Calculated properties

Measurements on CuAlTe2 (chalcopyrite, I-42d) find a Debye temperature of 303 K.
Task: estimate the r²SCAN+rVV10 result for CuAlTe2 (space group Pm).
Answer: bulk over shear modulus 2.78, longitudinal sound speed 2.55 km/s, transverse sound speed 1.26 km/s, mean sound speed 1.41 km/s, Debye temperature 141 K and minimum lattice thermal conductivity 0.32 W/(m K)

Q: What does r2SCAN meta-GGA give for Hf3GeO8 (space group I-42m)?
A: The bulk over shear modulus is 4.27, the longitudinal sound speed is 5.65 km/s, the transverse sound speed is 2.39 km/s, the mean sound speed is 2.70 km/s, the Debye temperature is 363 K and the minimum lattice thermal conductivity is 1.2 W/(m K).

Task: estimate the r2SCAN meta-GGA result for Li2PtO3 (space group C2/m).
Answer: bulk over shear modulus 2.05, longitudinal sound speed 5.02 km/s, transverse sound speed 2.73 km/s, mean sound speed 3.05 km/s, Debye temperature 432 K and minimum lattice thermal conductivity 1.3 W/(m K)

Task: estimate the r²SCAN+U result for Mg6ZnFeO8 (space group Cmmm).
Answer: bulk over shear modulus 1.81, longitudinal sound speed 8.30 km/s, transverse sound speed 4.68 km/s, mean sound speed 5.21 km/s, Debye temperature 732 K and minimum lattice thermal conductivity 2.2 W/(m K)

Task: estimate the r2SCAN meta-GGA result for RhPt3Bi4 (space group P2/m) (remark: metallic, and in good metals electrons carry most of the heat).
Answer: bulk over shear modulus 3.47, longitudinal sound speed 3.43 km/s, transverse sound speed 1.57 km/s, mean sound speed 1.77 km/s, Debye temperature 186 K and minimum lattice thermal conductivity 0.46 W/(m K)

Q: What does r2SCAN meta-GGA give for CaIn2Si2O8 (space group P21/c)?
A: The bulk over shear modulus is 2.42, the longitudinal sound speed is 5.60 km/s, the transverse sound speed is 2.89 km/s, the mean sound speed is 3.23 km/s, the Debye temperature is 395 K and the minimum lattice thermal conductivity is 1.1 W/(m K).

Q: What does r2SCAN meta-GGA give for Sc5Ni4Ru (space group P4/mmm) (remark: metallic, and in good metals electrons carry most of the heat)?
A: The bulk over shear modulus is 2.32, the longitudinal sound speed is 5.71 km/s, the transverse sound speed is 2.99 km/s, the mean sound speed is 3.34 km/s, the Debye temperature is 397 K and the minimum lattice thermal conductivity is 1.0 W/(m K).

Q: What does r2SCAN meta-GGA give for YInO3 (space group Pnma)?
A: The bulk over shear modulus is 2.60, the longitudinal sound speed is 6.21 km/s, the transverse sound speed is 3.13 km/s, the mean sound speed is 3.51 km/s, the Debye temperature is 446 K and the minimum lattice thermal conductivity is 1.3 W/(m K).

Task: estimate the r2SCAN meta-GGA result for ErVB4 (space group Pbam) (remark: metallic, and in good metals electrons carry most of the heat).
Answer: bulk over shear modulus 1.05, longitudinal sound speed 8.23 km/s, transverse sound speed 5.33 km/s, mean sound speed 5.85 km/s, Debye temperature 814 K and minimum lattice thermal conductivity 2.3 W/(m K)

Task: estimate the r2SCAN meta-GGA result for PtCu6Zn2 (space group C2/m) (remark: metallic, and in good metals electrons carry most of the heat).
Answer: bulk over shear modulus 3.21, longitudinal sound speed 4.65 km/s, transverse sound speed 2.18 km/s, mean sound speed 2.46 km/s, Debye temperature 316 K and minimum lattice thermal conductivity 0.94 W/(m K)

Q: What does r2SCAN meta-GGA give for La4Au2N (space group I4/mmm) (remark: metallic, and in good metals electrons carry most of the heat)?
A: The bulk over shear modulus is 3.21, the longitudinal sound speed is 3.47 km/s, the transverse sound speed is 1.63 km/s, the mean sound speed is 1.83 km/s, the Debye temperature is 181 K and the minimum lattice thermal conductivity is 0.41 W/(m K).

Q: What does r2SCAN meta-GGA give for Ca3Ag6Sn5 (space group Immm) (remark: metallic, and in good metals electrons carry most of the heat)?
A: The bulk over shear modulus is 2.36, the longitudinal sound speed is 3.79 km/s, the transverse sound speed is 1.97 km/s, the mean sound speed is 2.21 km/s, the Debye temperature is 230 K and the minimum lattice thermal conductivity is 0.53 W/(m K).

Q: What does r2SCAN meta-GGA give for Y2MgZn4Al3 (space group P-4m2) (remark: metallic, and in good metals electrons carry most of the heat)?
A: The bulk over shear modulus is 1.74, the longitudinal sound speed is 5.33 km/s, the transverse sound speed is 3.04 km/s, the mean sound speed is 3.38 km/s, the Debye temperature is 378 K and the minimum lattice thermal conductivity is 0.89 W/(m K).

Q: What does r2SCAN meta-GGA give for Ag8Zn4Bi (space group I4/mmm) (remark: metallic, and in good metals electrons carry most of the heat)?
A: The bulk over shear modulus is 3.49, the longitudinal sound speed is 3.67 km/s, the transverse sound speed is 1.67 km/s, the mean sound speed is 1.88 km/s, the Debye temperature is 216 K and the minimum lattice thermal conductivity is 0.58 W/(m K).

Task: estimate the r2SCAN meta-GGA result for YScSn2 (space group Pmc21) (remark: metallic, and in good metals electrons carry most of the heat).
Answer: bulk over shear modulus 1.79, longitudinal sound speed 4.58 km/s, transverse sound speed 2.59 km/s, mean sound speed 2.89 km/s, Debye temperature 291 K and minimum lattice thermal conductivity 0.62 W/(m K)

Task: estimate the r2SCAN meta-GGA result for La3PdGa3Ge2 (space group P-62m) (remark: metallic, and in good metals electrons carry most of the heat).
Answer: bulk over shear modulus 2.38, longitudinal sound speed 4.01 km/s, transverse sound speed 2.08 km/s, mean sound speed 2.33 km/s, Debye temperature 245 K and minimum lattice thermal conductivity 0.57 W/(m K)

Task: estimate the r2SCAN meta-GGA result for aktashite (Cu6Hg3As4S12).
Answer: bulk over shear modulus 2.54, longitudinal sound speed 4.15 km/s, transverse sound speed 2.11 km/s, mean sound speed 2.36 km/s, Debye temperature 257 K and minimum lattice thermal conductivity 0.62 W/(m K)

Q: What does r2SCAN meta-GGA give for IrGa2 (space group Cmcm) (remark: metallic, and in good metals electrons carry most of the heat)?
A: The bulk over shear modulus is 2.17, the longitudinal sound speed is 4.92 km/s, the transverse sound speed is 2.63 km/s, the mean sound speed is 2.94 km/s, the Debye temperature is 352 K and the minimum lattice thermal conductivity is 0.92 W/(m K).

Q: What does r2SCAN meta-GGA give for La5TaN6 (space group C2/m) (remark: metallic, and in good metals electrons carry most of the heat)?
A: The bulk over shear modulus is 1.93, the longitudinal sound speed is 5.55 km/s, the transverse sound speed is 3.07 km/s, the mean sound speed is 3.42 km/s, the Debye temperature is 400 K and the minimum lattice thermal conductivity is 1.0 W/(m K).

Task: estimate the r2SCAN meta-GGA result for Rh2AuZn3 (space group Cmmm) (remark: metallic, and in good metals electrons carry most of the heat).
Answer: bulk over shear modulus 2.47, longitudinal sound speed 4.77 km/s, transverse sound speed 2.45 km/s, mean sound speed 2.74 km/s, Debye temperature 339 K and minimum lattice thermal conductivity 0.93 W/(m K)

Q: What does r2SCAN meta-GGA give for MgTiF6 (space group R-3)?
A: The bulk over shear modulus is 0.54, the longitudinal sound speed is 4.48 km/s, the transverse sound speed is 3.28 km/s, the mean sound speed is 3.54 km/s, the Debye temperature is 445 K and the minimum lattice thermal conductivity is 1.1 W/(m K).

Q: What does r2SCAN meta-GGA give for TmTc2 (space group P63/mmc) (remark: metallic, and in good metals electrons carry most of the heat)?
A: The bulk over shear modulus is 11.7, the longitudinal sound speed is 4.26 km/s, the transverse sound speed is 1.18 km/s, the mean sound speed is 1.35 km/s, the Debye temperature is 154 K and the minimum lattice thermal conductivity is 0.54 W/(m K).

Task: estimate the r2SCAN meta-GGA result for FeNi6Ga (space group P4/mmm) (remark: metallic, and in good metals electrons carry most of the heat).
Answer: bulk over shear modulus 2.07, longitudinal sound speed 6.13 km/s, transverse sound speed 3.32 km/s, mean sound speed 3.71 km/s, Debye temperature 497 K and minimum lattice thermal conductivity 1.4 W/(m K)

Task: estimate the r2SCAN meta-GGA result for SrPdAl6 (space group P4/mmm) (remark: metallic, and in good metals electrons carry most of the heat).
Answer: bulk over shear modulus 1.69, longitudinal sound speed 6.14 km/s, transverse sound speed 3.53 km/s, mean sound speed 3.92 km/s, Debye temperature 430 K and minimum lattice thermal conductivity 1.0 W/(m K)

Task: estimate the r2SCAN meta-GGA result for MgPdIn (space group I4mm) (remark: metallic, and in good metals electrons carry most of the heat).
Answer: bulk over shear modulus 2.39, longitudinal sound speed 4.29 km/s, transverse sound speed 2.22 km/s, mean sound speed 2.49 km/s, Debye temperature 283 K and minimum lattice thermal conductivity 0.71 W/(m K)

When SrGd2Al2O7 (I4/mmm) is measured, the mean speed of sound is 4.596 km/s (polycrystal, 95.5% dense, ultrasonic). When SrGd2Al2O7 (alloy, I4/mmm) is measured, the Debye temperature is 590 K (95.5% dense, from elastic constants, from ultrasonic sound velocities).
Task: estimate the r2SCAN meta-GGA result for SrGd2Al2O7 (space group I4/mmm).
Answer: bulk over shear modulus 1.64, longitudinal sound speed 7.00 km/s, transverse sound speed 4.06 km/s, mean sound speed 4.50 km/s, Debye temperature 597 K and minimum lattice thermal conductivity 1.7 W/(m K)

Q: What does r2SCAN meta-GGA give for YPd2Cu3 (space group P6/mmm) (remark: metallic, and in good metals electrons carry most of the heat)?
A: The bulk over shear modulus is 2.55, the longitudinal sound speed is 4.88 km/s, the transverse sound speed is 2.48 km/s, the mean sound speed is 2.78 km/s, the Debye temperature is 330 K and the minimum lattice thermal conductivity is 0.87 W/(m K).

Task: estimate the r2SCAN meta-GGA result for Ca4OCl6 (space group P63mc).
Answer: bulk over shear modulus 2.39, longitudinal sound speed 5.12 km/s, transverse sound speed 2.65 km/s, mean sound speed 2.97 km/s, Debye temperature 315 K and minimum lattice thermal conductivity 0.74 W/(m K)

Task: estimate the r2SCAN meta-GGA result for LaNiAuSn2 (space group P4/nmm) (remark: metallic, and in good metals electrons carry most of the heat).
Answer: bulk over shear modulus 2.72, longitudinal sound speed 3.89 km/s, transverse sound speed 1.93 km/s, mean sound speed 2.17 km/s, Debye temperature 231 K and minimum lattice thermal conductivity 0.55 W/(m K)

Task: estimate the r2SCAN meta-GGA result for ZrTa2Nb2 (space group R-3m) (remark: metallic, and in good metals electrons carry most of the heat).
Answer: bulk over shear modulus 4.60, longitudinal sound speed 4.29 km/s, transverse sound speed 1.76 km/s, mean sound speed 1.99 km/s, Debye temperature 223 K and minimum lattice thermal conductivity 0.61 W/(m K)

Task: estimate the r²SCAN+rVV10 result for CuSiO3 (space group Pmma).
Answer: bulk over shear modulus 2.04, longitudinal sound speed 4.95 km/s, transverse sound speed 2.70 km/s, mean sound speed 3.01 km/s, Debye temperature 400 K and minimum lattice thermal conductivity 1.2 W/(m K)

Task: estimate the r²SCAN+U result for TiV3Sb2(PO4)6 (space group P1).
Answer: bulk over shear modulus 1.84, longitudinal sound speed 6.36 km/s, transverse sound speed 3.57 km/s, mean sound speed 3.97 km/s, Debye temperature 500 K and minimum lattice thermal conductivity 1.3 W/(m K)